Computed values

O9 Ta3 Y1 (space group P2<sub>1</sub>/m, No. 11)
functional: MS2
formation enthalpy: -3.08 eV per atom

disodium diselenide (space group P6<sub>3</sub>/mmc, No. 194)
functional: r2SCAN+rVV10
formation enthalpy: -0.99 eV per atom
experiment: formation enthalpy -193.9 kJ/mol for NaSe, or -1.005 eV/atom (reaction calorimetry in liquid ammonia)

NaCl-type thorium nitride
functional: GGA-PBEsol
formation enthalpy: -1.68 eV per atom
experiment: formation enthalpy -391.2 kJ/mol, or -2.027 eV/atom (298.15 K, National Bureau of Standards selected value)

Cd3 S1 Te2 (space group P3m1, No. 156)
functional: r²SCAN
formation enthalpy: -0.60 eV per atom

Mn2In2Ge (space group P-3m1)
functional: r²SCAN
formation enthalpy: -0.04 eV per atom

Hg2InBi5 (space group Cm)
functional: r2SCAN+rVV10
formation enthalpy: 0.10 eV per atom

Sb4AsTe7 (space group P-3m1)
functional: optB86b-vdW
formation enthalpy: -0.06 eV per atom

Mn2 O6 Pb1 (space group P-31m, No. 162)
functional: r2SCAN+U
formation enthalpy: -1.61 eV per atom

Al2 Ga1 Ta1 (space group I4/mmm, No. 139)
functional: r²SCAN
formation enthalpy: -0.35 eV per atom

Pm1 Se1 (space group P6<sub>3</sub>/mmc, No. 194)
functional: r2SCAN+rVV10
formation enthalpy: -2.04 eV per atom

As2 La1 Li3 (space group P-3m1, No. 164)
functional: r2SCAN+rVV10
formation enthalpy: -1.18 eV per atom

Cu1 Er3 Ge1 S7 (space group P6<sub>3</sub>, No. 173)
functional: r2SCAN+rVV10
formation enthalpy: -1.69 eV per atom